First-principles data

We ran DFT (PBEsol) on antifluorite Mg2Sn (space group #225) (+2% biaxial strain in the (001) plane) and found that its volume is 26 Å³ per atom. In experiments on unstrained Mg2Sn (Fm-3m), the volume is 25.80 Å³/atom (diffraction).
We ran r2SCAN meta-GGA on L12 Au3Ag (space group Pm-3m) and found that its volume is 17 Å³ per atom.
We ran DFT (PBEsol) on Au2S (space group #224) (+1% biaxial strain in the (001) plane) and found that its volume is 24 Å³ per atom. In experiments on unstrained Au2S (Pn-3m), the volume is 21.09 Å³/atom (diffraction).
When ZrWN (space group #156) is calculated with r2SCAN meta-GGA, the volume is 14 Å³ per atom.
When Na3As-type Li3P (-1% biaxial strain in the (0001) plane) is calculated with PET-OMat-S (machine-learned potential), the volume is 14 Å³ per atom. When unstrained Li3P (P63/mmc) is measured, the volume is 14.63 Å³/atom (167 K, diffraction).
We ran DFT (PBEsol) on RuO2 (space group P42/mnm) (-1% uniaxial strain along [001]) and found that its volume is 10 Å³ per atom. As measured, unstrained RuO2 (P42/mnm) has a volume of 10.46 Å³/atom (diffraction).
We ran r2SCAN meta-GGA on D022 VAl3 (space group #139) and found that its volume is 14 Å³ per atom.
We ran LAK on hcp Hf and found that its volume is 23 Å³ per atom. Measurements on it find a volume of 22.35 Å³/atom (diffraction).
We ran DFT (PBEsol) on Nb3Ni (space group #221) and found that its volume is 16 Å³ per atom.
When BaRh2 (space group #227) is calculated with r2SCAN meta-GGA, the volume is 20 Å³ per atom.
When α-Sn (space group #227) (+1.2% biaxial strain in the (111) plane) is calculated with SevenNet-l3i5 (machine-learned potential), the volume is 37 Å³ per atom. Measurements on unstrained Sn (Fd-3m) find a volume of 34.19 Å³/atom (diffraction).
We ran r2SCAN meta-GGA on rocksalt LuS (+0.75% biaxial strain in the (001) plane) and found that its volume is 20 Å³ per atom. As measured, unstrained LuS (Fm-3m) has a volume of 18.82 Å³/atom (diffraction).